compound & symmetry & system & method & remark & result & expt. \\
\hline
BeZn2Se2Te & P3m1 & +1.5% biaxial strain in the (10-10) plane & HSE06 & - & lattice parameter c 19.99 Å; density ρ 5.044 g/cm^3; avg. NN distance r$_{NN}$ 2.401 Å; min. Te–1NN distance 2.454 Å; longest Te–neighbour distance in the first coordination sphere 2.667 Å; (10$\bar{1}$0) out-of-plane strain -1.038 % & - \\
Zr$_2$FeIn & P4/mmm & - & PET-OMat-S (machine-learned potential) & - & ΔH$_f$ -0.2 eV/atom & - \\
CrPd$_2$ & P2$_1$/m & -1.2% isotropic strain within the (001) plane & PBEsol & - & mean density of states in a window of roughly ±0.4 eV centred on E$_F$ 1.129 states/eV per atom; max. atomic spin moment m$_s$ 2.740 μB; strain energy 3.089 meV atom⁻¹; average in-plane stress (σ$_{xx}$ + σ$_{yy}$)/2 (tensile > 0) -2.918 GPa & - \\
Au2GeSe3 & Cmc21 & - & LDA & - & electron band mass 0.42 m0 & - \\
BaPb2O3 & C2/c & at 2 GPa & GW (G0W0@HSE06) & - & threshold energy for strong absorption (10 per micrometer) 3.436 eV; reflectance R at λ = 589 nm 16.54 %; optical constant n at 589 nm 2.371; optical constant k at λ = 589 nm 0.000; optical constant n at 193 nm 2.066; optical constant k at λ = 193 nm 1.475 & - \\
Zr$_2$TiVS$_8$ & P$\bar{3}$m1 & at a pressure of 2 GPa & rev-vdW-DF2 & - & mean atomic volume 19 Å^3/atom & - \\
YRu$_2$Cu$_3$ & P6/mmm & - & PBEsol & - & B$_0$ 164 GPa & - \\
Cd4ZnSTe4 & Cm & - & HSE06 & - & computed minimum direct band gap 1.494 eV & - \\
Mo3Pt4Co & Cmm2 & on the lattice of Mo3Ru4Co & PBEsol & - & Debye temperature derived from elastic moduli 393.1 K & - \\
MgZn5Se2Te4 & P3m1 & -2.4% biaxial strain in the (0001) plane & PBEsol & - & electron band mass 0.11 m0 & - \\
Fe$_2$Co$_2$Cu$_5$Au$_3$ & Cm & -1% isotropic strain within the (001) plane & PBEsol & - & mean density of states in a window of roughly ±0.4 eV centred on E$_F$ 0.644 states/eV per atom; spin polarization near the Fermi level -52.23 %; max. atomic spin moment m$_s$ 2.766 μB; strain energy 1.472 meV atom⁻¹; average in-plane stress (σ$_{xx}$ + σ$_{yy}$)/2 (tensile > 0) -1.964 GPa & - \\
CuAs2O4 & P42/mbc & -1.5% biaxial strain in the (110) plane & r2SCAN+D3(BJ) & - & (110) out-of-plane strain 0.690 % & - \\
WTiSi$_2$ & Pmn2$_1$ & - & PET-MAD-S 1.6 (machine-learned potential) & doubtful: it relaxed to a cell whose proportions differ from the given one's by over 8% & mean atomic volume 14 Å^3/atom & - \\
InGa$_3$Sb$_3$As & R3m & under uniaxial strain of -3% in the [11$\bar{2}$0] direction, other dimensions fixed & PET-OMat-S (machine-learned potential) & - & strain energy 7.738 meV atom⁻¹; σ (uniaxial, tension positive) -2.814 GPa & - \\
antiperovskite tetracobalt nitride & - & at a pressure of 16 GPa & vdW-DF2 & - & net magnetic moment μ 1.2 μ_B/atom & - \\
Sc$_2$Ru$_3$Co & R$\bar{3}$m & uniaxial strain ∥ [0001]: -1% & r²SCAN & - & mean density of states in a window of roughly ±0.2 eV centred on E$_F$ 0.733 states/eV per atom; spin polarization near the Fermi level -24.18 %; max. atomic spin moment m$_s$ 1.453 μB; orbital magnetic moment μ$_L$ of the most magnetic species 0.083 μB; strain energy 1.244 meV atom⁻¹; σ (uniaxial, tension positive) -2.412 GPa & - \\
Ir$_2$Sn & Pnma & - & r²SCAN & - & Debye temperature derived from elastic moduli 291.6 K & - \\
BaEuCu$_2$Se$_2$F$_2$ & P4mm & -1% isotropic strain within the (001) plane & HSE06 & - & computed energy gap 2.0 eV & - \\
Zr$_3$Si$_5$C$_8$ & P3m1 & - & SevenNet-l3i5 (machine-learned potential) & - & mean atomic volume 13 Å^3/atom & - \\
SrO2 & Pnma & at 10 GPa & HSE06+BSE & - & binding energy of the lowest zero-momentum exciton 2.422 eV; index of refraction at 589 nm (excitons included) 1.905 & - \\
zinc gallium selenide & Fd$\bar{3}$m & uniaxial strain ∥ [110]: -3% & HSE06 & - & computed energy gap 1.3 eV & unstrained ZnGa2Se4 (defective stannite, I-42m): band gap 2.44 eV (single crystal, 0 K, temperature-dependent optical absorption) \\
tin monoxide & Pmn2$_1$ & strained +6.75% in shear between [100] and [001] & B3PW91 & - & computed energy gap 2.5 eV & unstrained SnO (P4/nmm): band gap 0.7 eV \\
AuAgPdSn & Ama2 & - & r²SCAN & - & mean density of states in a window of roughly ±0.2 eV centred on E$_F$ 0.371 states/eV per atom & - \\
W$_3$ZrS$_7$Te & P3m1 & at a pressure of 4 GPa & TM & doubtful: the average over energy may be far from the value at the Fermi level itself, and can even change the other way & mean density of states in a window of roughly ±0.4 eV centred on E$_F$ 0.156 states/eV per atom & - \\
H$_4$MnAs$_3$NS$_6$ & R3 & - & HISS & - & computed energy gap 3.4 eV & band gap 2.08 eV (optical absorption edge) \\
In$_4$Al$_3$P$_4$As$_3$ & R3m & in the In$_4$Al$_3$P$_4$Sb$_3$ lattice & HSE06 & - & computed energy gap 0.9 eV & - \\
Y2PdCu3Ga4 & P-4m2 & - & HSE06 & - & computed energy gap 0.0 eV & - \\
MgZnGa$_2$Al$_2$O$_8$ & Imm2 & -1% isotropic strain within the (001) plane & r²SCAN & doubtful & hole conductivity effective mass (directional harmonic mean) 1.939 m0 & - \\
Sr$_2$NiCuP$_2$ & P$\bar{6}$m2 & - & PBEsol & - & lowest zone-center optical phonon frequency (negative if imaginary) 95.93 cm^-1 & - \\
cesium lead bromide & Cmcm & uniaxial strain ∥ [100]: +1% & HSE06 & - & computed energy gap 3.6 eV & - \\
MoNiCuAl & P4mm & - & AM05 & - & mean density of states in a window of roughly ±0.2 eV centred on E$_F$ 0.493 states/eV per atom; Fermi-surface average of v$_F$ 4.863 10⁵ m/s & - \\
ErB2C & Pmma, no. 51 & - & PET-OMat-S (machine-learned potential) & - & ΔH$_f$ -0.5 eV/atom & - \\